compound; symmetry; system; method; remark; result; experimental value
Cu3Al3VO8; R-3m; -; r²SCAN; -; largest single-site spin moment (m_max) 1.560 Bohr magnetons; -
SbVS4; P3m1; -3% biaxial strain in the (0001) plane; vdW-DF-cx; -; magnetic moment per atom 0.15 μB/atom; -
HgZnSe2; R3m; -; r2SCAN+rVV10; doubtful: it includes the strain energy of another functional's geometry; ΔE relative to P-3m1 -124.4 meV atom⁻¹; -
chalcopyrite CuInSe2; I-42d; -0.75% biaxial strain in the (001) plane; r²SCAN; -; cell volume per atom 24.4 Å³/atom; unstrained CuInSe2 (I-42d): volume = 24.30 Å³/atom (293 K, diffraction)
B2 AgZn; -; -; optB88-vdW; -; "N(E) within ~0.2 eV of E_F 0.246 states/eV per atom; average electron speed at the Fermi level 14.77 10⁵ m/s"; -
Ge3Si2C3; P3m1; -; PBE; -; "lattice parameter a 3.382 Å; lattice constant c 11.36 Å; mass density 4.578 g cm⁻³; avg. NN distance r_NN 1.972 Å"; -
TaPI; P-6m2; +3% shear strain between [11-20] and [1-100]; PBE+D3(BJ); -; "N(E) within ~0.4 eV of E_F 0.583 states/eV per atom; elastic strain energy 3.073 meV atom⁻¹; shear stress σ_s 1.496 GPa"; -
Al3As2Sb; I-4m2; +2% biaxial strain in the (001) plane, other dimensions held; PBE; doubtful; low-frequency dielectric constant 13.1; -
SrMgTe2; P4/mmm; -; MACE-MPA-0 (machine-learned potential); -; wavenumber of the lowest-lying optical phonon at the Brillouin zone centre (negative if imaginary) -87.14 cm⁻¹; -
B2 AlPd; Pm-3m; -; SCAN; -; "Poisson's ratio ν_H in the Hill approximation 0.336; v_L (polycrystal) 5.779 km s⁻¹; transverse elastic wave velocity in the polycrystal 2.875 km s⁻¹; Debye temperature (elastic) 399.1 K"; -
Cd3Zn3STe5; Cm; -1.5% biaxial strain in the (001) plane, other dimensions held; LDA; -; effective mass of electrons 0.09 m₀; -
LiSr2ReO6; Fm-3m; on the lattice of LiBa2ReO6; HSE06@PBE; -; theoretical electronic band gap 3.42 eV; -
TiNbCN; P4/mmm; -; LDA; -; formation energy -1.35 eV atom⁻¹; -
Ni3Cu3Sn2; Amm2; -; LAK; -; N(E) within ~0.2 eV of E_F 0.537 states/eV per atom; -
AuCu4In3; P-6m2; -; r²SCAN; -; cell volume per atom 17.6 Å³/atom; -
PbFe2HfO6; R3; -; HSE03; -; magnetic moment per atom 0.00 μB/atom; -